Computed values

(001) B1 PbSe surface, 15.4 Å film
functional: DFT-PBE
E$_{vac}$ − E$_{VBM}$: 4.5 eV

NaLiTaNbO6 (space group R3)
functional: DFT (LDA)
mean atomic volume: 11 Å3/atom

AlBN$_2$ (space group Cm), Mg dopant on an Al site (site 2 of 3), 1 in 9
functional: PBE+D3(BJ)
remark: doubtful
net spin magnetic moment per cell: 0.499 μB
largest local magnetic moment (spin contribution): 0.115 μB

(11$\bar{2}$0) K$_2$PtC$_2$ surface (space group P$\bar{3}$m1), 10.4 Å film
functional: DFT-r2SCAN
E$_{surf}$: 0.4 J m-2

Ge$_4$Si (space group Cm), Al dopant on a Ge site (site 1 of 8), 1 in 24
functional: DFT-PBE
theoretical gap between the highest occupied and lowest unoccupied levels: 0.000 eV

Nb$_2$CN (space group P3m1)
functional: DFT-PBEsol
density of states N(E) averaged over approximately E$_F$ ± 0.4 eV: 0.401 states/eV per atom

Zn$_3$CdCl$_8$ (space group R$\bar{3}$m)
functional: GLLB-SC
theoretical band gap: 6.5 eV

(010) In$_2$GaPSb$_2$ surface (space group Imm2), 6.7 Å film
functional: MACE-MPA-0 (machine-learned potential)
E$_{surf}$: 0.4 J m-2

MgZn$_2$S$_3$ (space group Cm)
functional: SCAN
theoretical lowest direct bandgap: 3.141 eV

Hf$_3$Nb$_5$C$_5$N$_3$ (space group Amm2)
functional: DFT-PBEsol
remark: doubtful: it includes the strain energy of another functional's geometry
ΔE$_{mix}$ vs. Amm2 Hf$_3$Nb$_5$N$_8$ and Amm2 Hf$_3$Nb$_5$C$_8$: -34.66 meV per atom

NiCu2 (space group C2/m), (100) surface, 3.8 Å film
functional: DFT (LDA)
remark: doubtful
density of states N(E) averaged over approximately E$_F$ ± 0.2 eV: 1.148 states/eV per atom

GaP (space group R$\bar{3}$m), Ge dopant on a Ga site, 1 in 26
functional: DFT-PBEsol
remark: doubtful
substitution energy: 1.0 eV

Sn$_2$SiGeO$_8$ (space group Immm)
functional: MACE-MPA-0 (machine-learned potential)
compression modulus: 198 GPa

TiCu (space group P-6m2)
functional: MACE-MPA-0 (machine-learned potential)
enthalpy of formation: 0.1 eV per atom
expt.: TiCu (P4/nmm): formation enthalpy = -22.2 kJ/mol, or -0.115 eV/atom (powder, calorimetry)

HfZrSeTe$_3$ (space group P3m1)
functional: DFT (LDA)
density of states N(E) averaged over approximately E$_F$ ± 0.4 eV: 0.305 states/eV per atom

Hf$_3$ZrO$_8$ (space group Amm2), N dopant on an O site (site 2 of 6), 1 in 16
functional: DFT-PBE
net spin magnetic moment per cell: 1 μB
largest local magnetic moment (spin contribution): 0.700 μB

Sc$_2$In$_2$Al$_3$N$_7$ (space group R3m), Si dopant on an In site (site 2 of 2), 25% Si
functional: DFT-PBEsol
theoretical gap between the highest occupied and lowest unoccupied levels: 0.000 eV

(001) rutile MnF$_2$ surface (space group P4$_2$/mnm), 8.3 Å film
functional: DFT-PBEsol
remark: not the ground state
mean NN distance: 2.011 Å
separation of the film's two opposite outermost atomic planes: 6.454 Å
shortest interatomic distance: 1.916 Å

(010) YSc$_2$N$_3$ surface (space group Immm), 4.7 Å film
functional: DFT-PBE
E$_{vac}$ − E$_{VBM}$: 3.1 eV

Ca$_6$SiCO$_2$ (space group Fm$\bar{3}$m)
functional: MACE-MPA-0 (machine-learned potential)
remark: doubtful: the cell and its end members may not have kept one structure
ΔE$_{mix}$ vs. Pm$\bar{3}$m Ca$_3$SiO and Pm$\bar{3}$m Ca$_3$CO: -5.546 meV per atom

Li$_4$Cd$_2$SiGeO$_8$ (space group Pm)
functional: DFT-PBEsol
compression modulus: 83 GPa

(010) MnNiP surface (space group Pnma), 5.2 Å film
functional: DFT-PBE
remark: doubtful
density of states N(E) averaged over approximately E$_F$ ± 0.2 eV: 0.682 states/eV per atom

MnReGe$_2$ (space group P2$_1$)
functional: SevenNet-l3i5 (machine-learned potential)
remark: without LO-TO splitting
ω$_{max}$(Γ): 301 cm⁻¹

Ti$_2$InN MAX phase
functional: DFT-PBEsol
density of states N(E) averaged over approximately E$_F$ ± 0.4 eV: 0.513 states/eV per atom

vacancy-ordered double perovskite Rb2SnCl6 (space group Fm-3m)
functional: DFT-PBEsol
enthalpy of formation: -1.5 eV per atom
expt.: formation enthalpy = -1529 kJ/mol (powder, 298 K, solution calorimetry)

(10$\bar{1}$0) NaLaTe$_2$ surface (space group R$\bar{3}$m), 7.9 Å film
functional: DFT-PBEsol
E$_{vac}$ − E$_{VBM}$: 5.3 eV

In$_4$GaP$_5$ (space group Imm2)
functional: PBE+D3(BJ)
theoretical band gap: 0.8 eV
expt.: Ga0.2In0.8P (alloy, F-43m): band gap = 1.54 eV (single crystal, 300 K, direct, absorption)

(11$\bar{2}$0) GaAlO$_3$ surface (space group R$\bar{3}$), 7.4 Å film
functional: HSE06@PBE
E$_{vac}$ − E$_{VBM}$: 8.4 eV

MgZnTe$_2$ (space group R3m)
functional: HSE06@PBE
theoretical band gap: 2.1 eV

Sr2MnO4 (space group I4/mmm), neutral Cu interstitial, 28-atom cell
functional: LDA+U
net spin magnetic moment per cell: 0.997 μB
largest local magnetic moment (spin contribution): 3.391 μB

Li$_2$CuS$_2$ (space group Pmm2)
functional: DFT-PBE
a-axis lattice constant: 3.810 Å
lattice parameter b: 3.810 Å
c-axis lattice parameter: 5.899 Å

Ga$_3$AlN$_3$P (space group Cm), Zn dopant on a Ga site (site 3 of 3), 5.56% Zn
functional: DFT-HSE06
remark: doubtful
net spin magnetic moment per cell: 0.004 μB
largest local magnetic moment (spin contribution): 0.003 μB